[HSEsol] Na2MnI6 (sodium manganese iodide) (space group Fm-3m): calculated band gap = 0.00 eV
[vdW-DF2] BeCo2Si (beryllium cobalt silicide) (space group P4/mmm): calculated band gap = 0.00 eV
[HISS] SrPtH4 (strontium platinum hydride) (space group Immm), +3.38% shear deformation between [001] and [100]: calculated band gap = 2.86 eV
[HISS] intermetallic Mn3FeCo2Ni6 (space group Pmm2), (001) biaxial strain, ε_∥ = +2%, ε_⊥ = 0: calculated band gap = 0.00 eV
[PBE0-1/3] LiSiNO (space group Pmmn): calculated band gap = 7.12 eV
[rev-vdW-DF2] Zr5Se6Te4 (space group P-3m1): calculated band gap = 0.00 eV
[HSE06+D3(BJ)] C10H2Cl2O2S2 (space group P21/c), pressurized to 8 GPa: calculated band gap = 0.78 eV
[HSE12] UFe6Ge6 (space group P6/mmm): calculated band gap = 0.00 eV
[HSE12s] BaYFe2O5 (barium yttrium iron oxide) (space group P4/mmm) (remark: not the ground state): calculated band gap = 0.00 eV
[HSE06+D3(BJ)] C8H7Cl4N2O2 (space group P21/m), pressurized to 4.5 GPa: calculated band gap = 0.00 eV
[HSE] K2NaGeOF5 (space group I4mm): calculated band gap = 5.35 eV
[WC] B1 RbF, uniaxially strained by +1% along [110]: calculated band gap = 5.67 eV [experimental value: unstrained RbF (Fm-3m): optical gap 9.5 eV (lowest absorption peak)]
[HSE] cinnabar CdTe: calculated band gap = 1.03 eV [experimental value: CdTe (F-43m): band gap 1.49 eV (300 K)]
[HSE] Cu3BiS4 (space group P-43m): calculated band gap = 0.00 eV
[HSE] CmPt2 (space group Fd-3m), uniaxially strained by -0.5% along [111]: calculated band gap = 0.00 eV
[rVV10] C7H8N4Te (space group P21), pressurized to 3 GPa: calculated band gap = 0.94 eV
[r²SCAN] LaTiNi2Ge2 (lanthanum titanium nickel germanide) (space group P-3m1), biaxially strained by +1% in the (0001) plane: calculated band gap = 0.00 eV
[rMS-RPBEl] sodalite-type Sr4Al6O12Te: calculated band gap = 3.53 eV
[r²SCAN] Sr3CdO4 (strontium cadmium oxide) (space group Pm-3m): calculated band gap = 1.15 eV
[GGA-PBEsol] PbMg7S6Se2 (space group P3m1), fixed CdMg7S6Se2 cell: calculated band gap = 1.57 eV
[revTPSS] He (space group Fm-3m), pressurized to 4.5 GPa: calculated band gap = 19.54 eV
[r2SCAN+rVV10+SOC] C4Cl3CoO4Ge (space group R3): calculated band gap = 3.26 eV
[vdW-DF] B5PN2Sb2 (space group I-4m2): calculated band gap = 0.41 eV
[GGA-PBEsol] MgHg3S2Se2 (space group Fmm2), fixed MgCd3S2Se2 cell (remark: doubtful: the gap is so narrow that the bands may be crossed or inverted): calculated band gap = 0.13 eV
[rSCAN] Ag2SiSSe2 (space group Cmc21): calculated band gap = 1.13 eV
[HSE] La2CoCrO6 (lanthanum cobalt chromium oxide) (space group R-3): calculated band gap = 3.07 eV
[vdW-DF3-opt2] Cd2SnSiAs4 (space group C2) (remark: doubtful: the gap is so narrow that the bands may be crossed or inverted): calculated band gap = 0.02 eV
[HSE06+D3(BJ)] Zr2VS2Se4 (space group P3m1) (remark: doubtful): calculated band gap = 0.35 eV
[GGA-PBEsol] Sr2PtCoSi2 (strontium platinum cobalt silicide) (space group P-4m2), biaxially strained by -0.8% in the (001) plane: calculated band gap = 0.00 eV
[SOGGA] LaNiO3 (lanthanum nickel oxide) (space group Imma), biaxially strained by -3% in the (001) plane: calculated band gap = 0.00 eV [experimental value: unstrained LaNiO3 (phase not stated): band gap 0 eV (metallic, no gap)]
[HSE] TlInF6 (thallium indium fluoride) (space group R-3): calculated band gap = 4.56 eV
[r²SCAN] LaYSn2Sb2O12 (space group P31m), +0.75% biaxial strain in the (0001) plane: calculated band gap = 2.46 eV